Calculated properties

neodymium bromide (No. 148) by r2SCAN+rVV10 -> E_f -2.10 eV per atom; vs experiment: NdBr3 (Cmcm): formation enthalpy = -873.4 kJ/mol (powder, 298.15 K, solution calorimetry in HCl)
ThZrSe₆ (No. 6) by HSE06+D3 -> mean atomic volume 25.0 Å3/atom
natrolite (Na₂Al₂Si₃O₁₀·2H₂O) by r2SCAN meta-GGA -> E_f -2.50 eV per atom; vs experiment: formation enthalpy = -5732.7 kJ/mol for Na2Al2Si3O10(H2O)2 (natrolite, 298 K)
LuBi₂O₄Cl (No. 123) by HSE06 hybrid DFT -> calculated bandgap energy 2.48 eV